Calculated properties

[r²SCAN+D3(BJ)] SeO₃ (No. 63), at 2 gigapascals: volume = 17 Å3/atom; vs measured: SeO3 (P-421c) at ambient pressure: volume = 15.32 Å³/atom (diffraction)